Computed values

Formula & Symmetry & Functional & Result & experiment \\
\hline
otavite (cadmium carbonate) & - & r2SCAN+rVV10 & average volume per atom 11.3 Å^3/atom & volume 11.39 Å³/atom (diffraction) \\
InAl2Sb3 & Cc & HSE06 hybrid DFT & calculated Eg (direct) 1.62 eV & - \\